## monoclinic Ca2RhGeSn (C2/m, #12)
r2SCAN meta-GGA results
lattice parameter a: 11.22 Å
b-axis length: 4.421 Å
c: 10.85 Å
ρ: 5.292 g/cm³
⟨d_NN⟩: 2.745 Å
conventional unit cell angle β: 119.2 deg

## rhombohedral strontium titanium oxide (R-3c, #167)
GGA-PBEsol results
lattice parameter a: 5.505 Å
c: 13.44 Å

## tetradymite-type Sb2SeTe2 (R-3m, #166), Fe substituting for Sb, 1 in 14
r²SCAN+rVV10 results
lattice parameter a: 4.178 Å
c: 30.31 Å
average of the 6 shortest interatomic distances from the doping site: 2.737 Å
ΔV_atom/V_atom: -1.342 %

## rhombohedral PtTe (R-3m, #166)
r²SCAN+rVV10 results
lattice parameter a: 3.966 Å
c: 20.20 Å
experiment: a = 3.963, c = 19.983 Å (ZrCl type, monoclinic structure described in idealised rhombohedral symmetry, hexagonal axes)

## tetragonal Pb8S3Se4Te (P4/mmm, #123), Cl substituting for Se (site 2 of 2), 1 in 8
r2SCAN meta-GGA results
lattice parameter a: 4.370 Å
c: 24.53 Å
average of the 6 shortest interatomic distances from the doping site: 3.116 Å
ΔV_atom/V_atom: 0.304 %

## Cs2PdI2Cl4 (I4/mmm)
HSE06 hybrid DFT results
lattice parameter a: 8.314 Å
c: 9.093 Å
ρ: 4.057 g/cm³
⟨d_NN⟩: 2.727 Å
minimum interatomic distance: 2.304 Å
experiment: a = 8.146, c = 8.991 Å (diffraction)

## hcp titanium, substitutional Ir atom, 1 in 36
r2SCAN meta-GGA results
lattice parameter a: 2.923 Å
c: 4.633 Å
average of the 12 shortest interatomic distances from the doping site: 2.860 Å
ΔV_atom/V_atom: -1.008 %

## MgGeP2 (I-42d), Na substituting for Mg, 1 in 8
r2SCAN meta-GGA results
lattice parameter a: 5.801 Å
c: 10.58 Å
average of the 4 shortest interatomic distances from the doping site: 2.683 Å
ΔV_atom/V_atom: 1.214 %

## Zr3Au2In (P4/mmm), Hf substituting for Zr (next to 4 Au, 4 In and 4 Zr), 1 in 12
r2SCAN meta-GGA results
lattice parameter a: 3.135 Å
c: 12.40 Å
average of the 12 shortest interatomic distances from the doping site: 3.071 Å
ΔV_atom/V_atom: -0.205 %

## rhombohedral Al4InAs2Sb3 (R3, #146)
r2SCAN meta-GGA results
lattice parameter a: 11.31 Å
c: 52.65 Å

## orthorhombic V5Ta5Si6 (Amm2, #38)
r2SCAN meta-GGA results
lattice parameter a: 4.926 Å
b-axis length: 12.55 Å
c: 7.390 Å

## trigonal Ga2Cu2ScMg (P-3m1, #164)
r2SCAN meta-GGA results
lattice parameter a: 4.258 Å
c: 6.106 Å

## zinc-blende GaP (F-43m), Pd substituting for Ga, 1 in 27
r2SCAN meta-GGA results
lattice parameter a: 5.449 Å
average of the 4 shortest interatomic distances from the doping site: 2.342 Å
ΔV_atom/V_atom: -0.175 %

## rhombohedral ZnSr3N (R-3m, #166), Al substituting for Zn, 1 in 7
r2SCAN meta-GGA results
lattice parameter a: 7.407 Å
c: 9.081 Å
average of the 12 shortest interatomic distances from the doping site: 3.683 Å
ΔV_atom/V_atom: 0.226 %

## trigonal PtLi2Br6 (P-31m, #162)
HSE06+D3 results
lattice parameter a: 6.537 Å
c: 6.434 Å
ρ: 4.801 g/cm³
⟨d_NN⟩: 2.519 Å
average spacing between adjacent layers: 6.434 Å

## monoclinic AlAu8 (C2/m, #12)
GGA-PBEsol results
lattice parameter a: 9.613 Å
b-axis length: 8.791 Å
c: 3.896 Å

## Hf3Ta2Ga3 (P63/mcm), Si substituting for Ga, 1 in 12
r2SCAN meta-GGA results
lattice parameter a: 7.869 Å
c: 5.424 Å
average of the 11 shortest interatomic distances from the doping site: 2.853 Å
ΔV_atom/V_atom: -0.416 %

## rhombohedral Zn3AuMg2 (R-3m, #166), Pb substituting for Mg, 25% Pb
r2SCAN meta-GGA results
lattice parameter a: 5.250 Å
c: 13.20 Å
average of the 16 shortest interatomic distances from the doping site: 3.174 Å
ΔV_atom/V_atom: 5.846 %

## cubic CrNaCs2F6 (Fm-3m, #225)
r2SCAN meta-GGA results
lattice parameter a: 8.681 Å
experiment: a = 8.706 Å (cubic elpasolite, high-pressure form)

## tetragonal Pd5YCaSi2 (P4/mmm, #123), Sc substituting for Y, 1 in 4
r2SCAN meta-GGA results
lattice parameter a: 4.144 Å
c: 8.882 Å
average of the 16 shortest interatomic distances from the doping site: 3.128 Å
ΔV_atom/V_atom: -0.781 %

## cubic PtSi2 (Fm-3m, #225)
r2SCAN meta-GGA results
lattice parameter a: 5.767 Å

## hexagonal Al5Ba3 (P63/mmc, #194), Ge substituting for Al (3-fold site), 1 in 20
r2SCAN meta-GGA results
lattice parameter a: 6.001 Å
c: 14.91 Å
average of the 3 shortest interatomic distances from the doping site: 2.697 Å
ΔV_atom/V_atom: -0.826 %

## hexagonal CoMnGe (P63/mmc, #194), W substituting for Ge, 1 in 12
GGA-PBEsol results
lattice parameter a: 4.027 Å
c: 5.003 Å
average of the 11 shortest interatomic distances from the doping site: 2.550 Å
ΔV_atom/V_atom: -0.055 %

## Sc4CoCu3 (P4/mmm), Au substituting for Cu (site 1 of 2), 1 in 12
r2SCAN meta-GGA results
lattice parameter a: 3.211 Å
c: 13.04 Å
average of the 8 shortest interatomic distances from the doping site: 2.849 Å
ΔV_atom/V_atom: 0.994 %